| Formula | Symmetry | Case | Theory | Remark | Result | measured |
|---|---|---|---|---|---|---|
| PtVSe4 | P-3m1, trigonal | on the lattice of SnPtSe4 | optB88-vdW | - | near-Fermi-level density of states (DOS, window half-width ≈ 0.2 eV) 0.623 states/eV per atom; spin polarization near EF 79.85 %; largest local spin magnetic moment μ_spin 1.588 Bohr magnetons | - |
| AlTlSb2 | P-4m2, tetragonal | - | DFT-LDA | without LO-TO splitting | maximum zone-center phonon frequency (no LO-TO splitting) 298 cm-1 | - |
| CsNa5S6 | Amm2 | - | AM05 | - | ΔHf -0.85 eV atom⁻¹ | - |
| Ge2SbAsTe5 | P3m1, trigonal | -2.4% uniaxial strain along [1-100] | rev-vdW-DF2 | doubtful: the gap is so narrow that the bands may be crossed or inverted | calculated bandgap energy 0.11 eV | - |
| Re2S3Se | - | ultrathin sheet | DFT-LDA | - | near-Fermi-level density of states (DOS, window half-width ≈ 0.2 eV) 0.281 states/eV per atom | - |
| lanthanum copper oxyselenide | P4/nmm, tetragonal | -2% biaxial strain in the (110) plane | DFT (PBE) | doubtful | direction-averaged in-plane stress σip (positive for tension) -2.617 GPa | - |
| β-MnO2 | P42/mnm | -1% uniaxial strain along [001] | DFT (PBEsol) | - | volume per atom 9.0 Å³/atom | unstrained MnO2 (P42/mnm): volume = 9.25 Å³/atom (diffraction) |
| ZnMgO2 | R-3m, rhombohedral | +4.5% uniaxial strain along [0001], other dimensions held | DFT (PBE) | - | static εr 24.7 | - |
| TcO3 | Pm-3m | - | DFT (PBE) | doubtful | mean distance to the closest neighbouring atom 1.877 angstrom | - |
| magnesium tin nitride | R3m, rhombohedral | - | SevenNet-0+D3(BJ) (machine-learned potential) | - | volume per atom 14.1 Å³/atom | - |
| ZnCdMg2S4 | Cm, monoclinic | - | PET-MAD-S 1.6 (machine-learned potential) | without LO-TO splitting | maximum zone-center phonon frequency (no LO-TO splitting) 357 cm-1 | - |
| NiCoFe2B4 | Pm, monoclinic | - | WC | - | magnetic moment 0.13 μB per atom | - |
| Pb4AuPd3Na4 | C222, orthorhombic | - | DFT (r2SCAN) | doubtful: it includes the strain energy of another functional's geometry | ΔHf -0.33 eV atom⁻¹ | - |
| ZrTiSi4 | Amm2 | - | PET-OMAD-S (machine-learned potential) | - | ΔHf -0.71 eV atom⁻¹ | - |
| CrB-type yttrium monosilicide | - | +1.2% biaxial strain in the (100) plane | DFT (PBE) | - | near-Fermi-level density of states (DOS, window half-width ≈ 0.2 eV) 0.558 states/eV per atom; average band velocity magnitude at EF 4.201 10⁵ m/s; strain energy per atom 3.452 meV per atom; direction-averaged in-plane stress σip (positive for tension) 2.064 GPa | - |
| ZnHgMgO3 | P3m1, trigonal | - | SevenNet-l3i5 (machine-learned potential) | - | volume per atom 11.5 Å³/atom | - |
| gamma-indium sesquiselenide | P61, hexagonal | - | DFT (PBE) | - | calculated minimum direct band gap 1.093 eV | band gap = 1.81 eV (γ) |
| Zr2Au2In | P4/mbm | on the lattice of Zr2Ni2In | BLYP | - | calculated bandgap energy 0.00 eV | - |
| MgPbO2 | P4/nmm, tetragonal | - | AM05 | - | effective mass of electrons 0.31 mₑ | - |
| Sn3Zr3N8 | P-6, hexagonal | - | DFT (PBE) | doubtful | static εr 13.3 | - |
| Hg2AuPtGe2 | R-3m, rhombohedral | - | DFT (PBE) | - | ΔHf -0.04 eV atom⁻¹ | - |
| GaCuSSe | I212121, orthorhombic | - | hybrid DFT (HSE06) | - | calculated bandgap energy 1.49 eV | GaCuSSe (I-42d): optical gap = 1.92 eV (temperature not clearly stated, probably 77 K, absorption) |
| Ti3MoCN | Imm2 | +1.5% uniaxial strain along [010] | DFT (r2SCAN) | - | longest N bond length in the first coordination shell 2.161 angstrom; average transverse strain -0.299 % | - |
| TiVO4 | I-4m2 | - | DFT (r2SCAN) | doubtful: it includes the strain energy of another functional's geometry | ΔHf -2.94 eV atom⁻¹ | - |
| HfAl2PbO6 | Imm2, orthorhombic | - | mBJ | - | effective mass of electrons 1.36 mₑ | - |
| indium monophosphide | P63mc, hexagonal | on the lattice of InAs | DFT (PBE) | doubtful: the gap is so narrow that the bands may be crossed or inverted | calculated bandgap energy 0.13 eV | InP (P63mc): band gap = 1.42 eV (nanostructure, 300 K, photoluminescence) |
| LiBO2 | P21/c | -1.5% biaxial strain in the (001) plane | GLLB-SC | - | effective mass of electrons 0.67 mₑ | - |
| Cr2OSI2 | Pmm2, orthorhombic | at 3 GPa | r²SCAN+rVV10 | - | longest Cr bond length in the first coordination shell 2.312 angstrom; relative change in volume ΔV/V0 -7.266 % | - |
| TaLi2SbO6 | R-3, rhombohedral | - | vdW-DF-C09 | without LO-TO splitting | maximum zone-center phonon frequency (no LO-TO splitting) 819 cm-1 | - |
| Hf8O13 | R-3, rhombohedral | - | vdW-DF2 | - | volume per atom 14.9 Å³/atom | - |
| aluminum monophosphide | P-6m2, hexagonal | - | DFT (r2SCAN) | - | near-Fermi-level density of states (DOS, window half-width ≈ 0.2 eV) 0.268 states/eV per atom; average band velocity magnitude at EF 12.41 10⁵ m/s; total energy per atom referenced to the zinc-blende (B3) structure 614.7 meV per atom | - |
| cubic caesium lead bromide | - | - | LAK | - | volume per atom 43.0 Å³/atom | volume = 40.45 Å³/atom (diffraction) |